Computed values

In the lab, BaMn2Bi2 (I4/mmm) shows an ordered moment of 3.83 μB (for Mn, at 4 K, by neutron diffraction, on a single crystal). We ran HISS on BaMn2Bi2 in I4/mmm (at 0.5 GPa) and found that its calculated direct gap E_g,dir is 1.018 eV and its largest atomic spin magnetic moment is 4.684 μ_B.
We ran r2SCAN+D3(BJ) on Hf2PTe2 in No. 166 (lattice fixed to that of Hf2PSe2) and found that its lowest zone-center optical phonon frequency (negative if imaginary) is 82.25 1/cm.
When Sr2Au2CoO2S2 in No. 139 is calculated with DFT (r2SCAN) (remark: without LO-TO splitting), the highest-frequency Γ mode without LO–TO splitting is 468 1/cm.
We ran PBEsol+D3(BJ)-ATM+SOC on SrSi2-type barium silicide and found that its lowest zone-center optical phonon frequency (negative if imaginary) is 58.07 1/cm.
We ran DFT (PBEsol) on Nb4Ir in No. 87 and found that its D(E) averaged from about 0.2 eV below to about 0.2 eV above E_F is 0.636 states/eV per atom, its Hill-averaged shear modulus G_H is 81.50 GPa, its Hill-averaged Young's modulus is 217.7 GPa, its second-order elastic constant C11 is 337.7 GPa, its second-order elastic constant C12 is 161.0 GPa and its second-order elastic constant C13 is 166.6 GPa.
We ran r2SCAN+D3(BJ) on Se2I in C2/m and found that its density is 5.001 g/cm3, its average nearest-neighbor distance ⟨d_NN⟩ is 2.618 Å, its a-axis length is 14.08 Å, its unit-cell parameter b is 3.798 Å, its c-axis lattice parameter is 7.707 Å and its conventional unit-cell parameter β is 113.3 deg.
When MgAuCuSn in No. 216 (lattice fixed to that of MgNiCuSn) is calculated with hybrid DFT (HSE06), the lowest zone-center optical phonon frequency (negative if imaginary) is 116.3 1/cm.
We ran DFT (PBEsol) on ordered Al0.5Ga0.5As0.5Sb0.5 in No. 9 (remark: doubtful) and found that its average ε_∞ is 13.30 and its n_∞ (orientational average) is 3.646.
When Cd2GeSiBi4 in I-4 (at 3 GPa) is calculated with PBEsol+D3(BJ), the D(E) averaged from about 0.2 eV below to about 0.2 eV above E_F is 0.073 states/eV per atom.
We ran PET-MAD-S 1.6 (machine-learned potential) on Sr2AuP in No. 160 and found that its volume is 31.6 Å^3/atom.
We ran PET-OMat-S (machine-learned potential) on Nb2WTiC4 in No. 156 and found that its volume is 11.2 Å^3/atom.
We ran PET-MAD-S 1.6 (machine-learned potential) on BaCdMgTe3 in No. 63 (remark: without LO-TO splitting) and found that its highest-frequency Γ mode without LO–TO splitting is 278 1/cm.
When Cs2N3Br in No. 127 is calculated with DFT (PBEsol), the volume is 26.7 Å^3/atom.
When CaSnF6 in C2/m is calculated with DFT (PBEsol) (remark: without LO-TO splitting), the highest-frequency Γ mode without LO–TO splitting is 609 1/cm.
We ran hybrid DFT (HSE06) on ordered PbSe1.25S0.75 in No. 8 and found that its volume is 28.4 Å^3/atom.
When Ga6AsP3Sb2 in No. 1 is calculated with PET-MAD-S 1.6+D3(BJ) (machine-learned potential) (remark: without LO-TO splitting), the highest-frequency Γ mode without LO–TO splitting is 363 1/cm.
We ran AM05 on NaMgBi in No. 216 and found that its B_0 is 28 GPa.
We ran hybrid DFT (HSE06) on Zr2TiAuN in No. 123 and found that its D(E) averaged from about 0.2 eV below to about 0.2 eV above E_F is 0.253 states/eV per atom, its spin polarization P close to the Fermi level is -2.15 % and its largest atomic spin magnetic moment is 0.638 μ_B.
When MgPd2Ga in No. 123 is calculated with DFT (PBEsol), the D(E) averaged from about 0.2 eV below to about 0.2 eV above E_F is 0.394 states/eV per atom, the Hill-averaged shear modulus G_H is 33.12 GPa, the Hill-averaged Young's modulus is 91.30 GPa, the second-order elastic constant C11 is 147.3 GPa, the second-order elastic constant C12 is 123.8 GPa and the second-order elastic constant C13 is 118.5 GPa.
We ran DFT (LDA) on Cs2SnCl5Br in I4mm and found that its calculated electronic band gap is 2.08 eV.
We ran DFT (r2SCAN) on β-yttrium trialuminide in No. 166 and found that its 300 K lattice-scattering resistivity in the basal plane is 20.63 uOhm cm, its ρ_ph(300 K) along c is 16.70 uOhm cm, its λ_ep is 0.297 and its electronic MFP λ_e (T = 300 K) is 10.73 nm.
We ran DFT (PBEsol) on Sr5MgS6 in No. 12 and found that its total (electronic + ionic) dielectric constant is 15.9.
We ran rVV10 on OF2 (oxygen difluoride) in No. 141 (remark: doubtful: two programs disagree under rVV10) and found that its volume is 15.7 Å^3/atom.
When Heusler Co2MnSb in Fm-3m (at 1.5 GPa) is calculated with hybrid DFT (HSE06), the lowest zone-center optical phonon frequency (negative if imaginary) is 197.9 1/cm.
We ran MS-PBEl on Rh2ZnAl in No. 123 and found that its D(E) averaged from about 0.2 eV below to about 0.2 eV above E_F is 0.254 states/eV per atom and its mean magnitude of the group velocity on the Fermi surface is 7.977 10⁵ m/s.
Experimentally, unstrained Ga2S3 (Cc) has a volume of 21.34 Å³/atom (294 K, diffraction). When Ga2S3 (digallium trisulfide) in No. 44 (ε_biax = +0.5% in the (001) plane) is calculated with PET-MAD-S 1.6 (machine-learned potential), the volume is 22.0 Å^3/atom.
When SrPb5Te6 in No. 12 (ε_biax = +1.5% in the (010) plane) is calculated with DFT (r2SCAN), the volume is 36.2 Å^3/atom.
We ran PET-OMAD-S (machine-learned potential) on NbPd in No. 123 and found that its volume is 15.7 Å^3/atom.
We ran DFT (r2SCAN) on KSrNb2O6 in No. 123 and found that its 300 K lattice-scattering resistivity in the basal plane is 14.39 uOhm cm, its ρ_ph(300 K) along c is 13.24 uOhm cm, its λ_ep is 0.194 and its electronic MFP λ_e (T = 300 K) is 15.83 nm.
We ran PET-OMat-S (machine-learned potential) on GaAl2N3 in No. 186 and found that its directionally averaged lattice thermal conductivity κ_L at room temperature is 137.8 W m⁻¹ K⁻¹, its lattice contribution to the thermal conductivity normal to the c axis at room temperature is 161.0 W m⁻¹ K⁻¹, its lattice thermal conductivity κ_L along c at room temperature is 91.33 W m⁻¹ K⁻¹ and its average lattice thermal conductivity of the isotopically pure crystal at room temperature is 144.5 W m⁻¹ K⁻¹.
When YNiB2 in No. 38 (+2.25% [100] uniaxial strain) is calculated with DFT (PBEsol), the lowest zone-center optical phonon frequency (negative if imaginary) is 141.0 1/cm.
We ran SCAN on TiPtPd2 in No. 123 and found that its D(E) averaged from about 0.2 eV below to about 0.2 eV above E_F is 0.272 states/eV per atom and its mean magnitude of the group velocity on the Fermi surface is 3.029 10⁵ m/s.